MnRu2Sb (Fm-3m): theory against experiment

Lattice constant a
- calculated, r2SCAN: 6.204 Å
- calculated, PBEsol: 6.161 Å
- lab: 6.2 Å (powder)
- lab: 6.201 Å (L21, 298 K)